DFT results

Compound  Symmetry  Case  Method  Result  measured
Ta-Nb-W compound TaNbW2  #10  -  PBEsol  electronic density of states near the Fermi level (within about 0.2 eV) 0.682 states/eV per atom  -
magnesium aluminum hydride (MgAl2H8)  #164  -  r2SCAN+rVV10  calculated VBM–CBM gap 5.06 eV  -
Mn2NiCuSb2  R3m  +1.6% uniaxial strain along [0001]  LDA  magnetic moment 1.39 μB per atom  -
cadmium zinc selenide (CdZnSe2)  #115  -  r²SCAN  transverse elastic wave velocity in the polycrystal 1.968 km s⁻¹; Debye characteristic temperature from elastic data 223.4 K  -
Hg5S4Se  #160  -  MACE-MPA-0 (machine-learned potential)  Hill-averaged shear modulus G_H 14.10 GPa; Hill-averaged Young's modulus 38.36 GPa; stiffness matrix element C11 65.49 GPa; stiffness matrix element C12 38.74 GPa; stiffness matrix element C13 31.38 GPa; stiffness matrix element C33 78.79 GPa  -
platinum nickel silicide (Pt3Ni5Si4)  #156  +0.75% biaxial strain parallel to (10-10)  PBEsol  volume per atom 12.4 A^3/atom  -
delafossite AgN2Ta  #166  -  r²SCAN  crystal density 9.765 g/cm3; nearest-neighbor distance averaged over all atoms 2.098 Å; a 3.142 Å; c 18.90 Å; mean Ag-site bond distance (CN = 2) 2.098 Å  a = 3.141, c = 18.81 Å (powder)
magnesium mercury zinc telluride (MgHgZnTe3)  #156  -  SevenNet-l3i5 (machine-learned potential)  volume per atom 27.0 A^3/atom  -